{"formula": "ZrTiO4", "sg": "Pc", "xc": "SCAN", "remark": "doubtful", "hole conductivity effective mass (directional harmonic mean) [m0]": 3.001}
{"formula": "trigonal titanium monoaluminide", "sg": "P3̄m1", "xc": "rev-vdW-DF2", "N(E) within ~0.2 eV of EF [states/eV per atom]": 0.750, "average electron speed at the Fermi level [10⁵ m/s]": 3.743}
{"formula": "tetragonal MoGeSi", "sg": "I4mm", "case": "(001) biaxial strain, ε = +1%", "xc": "DFT-LDA", "remark": "doubtful", "N(E) within ~0.2 eV of EF [states/eV per atom]": 0.143}
{"formula": "hexagonal Zn₂InGaO₅ (zinc indium gallium oxide)", "sg": "P6₃/mmc", "case": "(0001) biaxial strain, ε = +4.5%", "xc": "SevenNet-l3i5 (machine-learned potential)", "atomic volume [Å3/atom]": 13}
{"formula": "B20 CoSi", "sg": "P213", "case": "-3% biaxial strain in the (001) plane", "xc": "PW91", "atomic volume [Å3/atom]": 11}
{"formula": "tetragonal YScN₂ (yttrium scandium nitride)", "sg": "P4/mmm", "xc": "LAK", "remark": "doubtful", "conduction-band effective mass [m0]": 0.27}
{"formula": "trigonal titanium(IV) oxide", "sg": "P3₁21", "case": "uniaxial strain ε = +0.5% along [0001]", "xc": "DFT (PBE)", "conduction-band effective mass [m0]": 1.20, "experiment": "unstrained TiO2 (anatase, I41/amd): electron mass = 1 m_e (smallest effective mass, slightly oxygen-deficient)"}
{"formula": "rhombohedral Li₂Co₃TaO₈ (lithium cobalt tantalum oxide)", "sg": "R3̄m", "xc": "DFT (PBE)", "bulk modulus [GPa]": 136}
{"formula": "monoclinic Mg₃SiGe₂N₆", "sg": "C2/m", "xc": "r2SCAN meta-GGA", "average nearest-neighbor distance at the 6-coordinate Mg site [angstrom]": 2.179}
{"formula": "trigonal HfSnSe₃Te", "sg": "P3m1", "xc": "DFT-LDA", "N(E) within ~0.2 eV of EF [states/eV per atom]": 0.139}
{"formula": "cubic calcium difluoride", "sg": "Fm3̄m", "case": "(111) biaxial strain, ε = +0.5%", "xc": "HSE06@PBE", "calculated band gap [eV]": 9.8, "experiment": "unstrained CaF2 (Fm-3m): band gap = 12.5 eV"}
{"formula": "C11b NbSi2", "sg": "I4/mmm", "case": "+0.5% biaxial strain in the (001) plane", "xc": "DFT (PBE)", "remark": "without LO-TO splitting", "maximum zone-center phonon frequency (no LO-TO splitting) [1/cm]": 331}
{"formula": "monoclinic ordered Sn₀.₇₅Si₀.₂₅O₂", "sg": "P2", "xc": "PET-OMat-S (machine-learned potential)", "atomic volume [Å3/atom]": 11}
{"formula": "monoclinic YGaAlN₃ (yttrium gallium aluminum nitride)", "sg": "P2₁", "case": "uniaxial strain ε = +2.4% along [010]", "xc": "PET-OMAD-S (machine-learned potential)", "atomic volume [Å3/atom]": 13}
{"formula": "orthorhombic ordered NiGe₀.₂₅Si₀.₇₅", "sg": "Pmc2₁", "xc": "SevenNet-0 (machine-learned potential)", "bulk modulus [GPa]": 156}
{"formula": "Heusler Ni₂MnIn", "xc": "DFT (PBE)", "atomic volume [Å3/atom]": 14, "experiment": "volume = 14.01 Å³/atom (diffraction)"}
{"formula": "K6TaNbSe16", "sg": "C2", "case": "+2% biaxial strain in the (001) plane", "xc": "DFT (PBE)", "E_strain [meV atom⁻¹]": 1.384, "mean in-plane stress σ∥ (positive = tensile) [GPa]": 0.363}
{"formula": "trigonal ordered In₀.₅Al₀.₅N", "sg": "P3m1", "case": "uniaxial ε_[0001] = +3%, ε⊥ = 0", "xc": "DFT (PBEsol)", "mean nearest-neighbour distance [angstrom]": 1.996, "shortest Al–X distance (X in the first shell) [angstrom]": 1.899, "maximum first-shell bond length around aluminum [angstrom]": 2.002}
{"formula": "In3Cu5O4", "sg": "Pm", "xc": "DFT (PBE)", "remark": "doubtful: the gap is so narrow that the bands may be crossed or inverted", "calculated lowest direct bandgap [eV]": 0.273}
{"formula": "2H-tungsten(IV) sulfide", "xc": "rev-vdW-DF2", "C33 [GPa]": 52.42, "C44 [GPa]": 17.51, "Poisson's ratio (Voigt–Reuss–Hill average)": 0.206}
{"formula": "NiAs-type manganese monoselenide", "case": "(0001) biaxial strain, ε∥ = +3%, ε⊥ = 0", "xc": "DFT (PBE)", "remark": "without LO-TO splitting", "maximum zone-center phonon frequency (no LO-TO splitting) [1/cm]": 183}
{"formula": "triclinic BiSbAs₂O₁₀", "sg": "P1̄", "case": "(100) biaxial strain, ε = -1%", "xc": "DFT (PBE)", "atomic volume [Å3/atom]": 15}
{"formula": "orthorhombic Sr₃LaTaAl₃O₁₂", "sg": "Amm2", "case": "uniaxial strain ε = +0.8% along [100]", "xc": "DFT (PBEsol)", "calculated band gap [eV]": 0.0}
{"formula": "trigonal ordered In₀.₅Ga₀.₅P₀.₅As₀.₅", "sg": "P3m1", "case": "(0001) biaxial strain, ε∥ = -2.4%, ε⊥ = 0", "xc": "GFN1-xTB (tight binding)", "E_strain [meV atom⁻¹]": 13.65, "mean in-plane stress σ∥ (positive = tensile) [GPa]": -3.941}
{"formula": "rhombohedral LaSb₅O₁₂", "sg": "R3̄m", "case": "(0001) biaxial strain, ε = +1.5%", "xc": "DFT (PBEsol)", "remark": "doubtful", "hole conductivity effective mass (directional harmonic mean) [m0]": 1.984}
{"formula": "monoclinic HgIn₂As₂Br₂", "sg": "C2", "case": "[001]–[010] shear strain: +1.12%", "xc": "DFT (PBE)", "remark": "doubtful", "hole conductivity effective mass (directional harmonic mean) [m0]": 1.121}
{"formula": "cubic Li-Ir-Zn compound LiIrZn₂", "sg": "Fm3̄m", "xc": "DFT (PBE)", "calculated band gap [eV]": 0.0}
{"formula": "germanium carbide", "case": "freestanding sheet, uniaxial strain of +0.8% parallel to the shortest primitive vector", "xc": "HSEsol", "ionization energy [eV]": 5.4}
{"formula": "Al2PAs", "sg": "F-43m", "xc": "PET-MAD-S 1.6 (machine-learned potential)", "Hill-averaged shear modulus GH [GPa]": 43.35, "aggregate Young's modulus Y (VRH) [GPa]": 108.5, "highest Gamma-point phonon wavenumber of the calculated cell [1/cm]": 409.5, "total-energy difference E − E(ordered R3m) [meV atom⁻¹]": 0.164}
{"formula": "tetragonal VNbO₄ (vanadium niobium oxide)", "sg": "I4̄m2", "xc": "DFT (PBEsol)", "formation energy [eV per atom]": -2.6}
{"formula": "Ti2Si", "sg": "R-3m", "xc": "rev-vdW-DF2", "remark": "without LO-TO splitting", "maximum zone-center phonon frequency (no LO-TO splitting) [1/cm]": 407}
{"formula": "monoclinic CsH₂SbO₄", "sg": "P2₁", "case": "(001) biaxial strain, ε = -1.5%", "xc": "DFT (PBE)", "atomic volume [Å3/atom]": 18}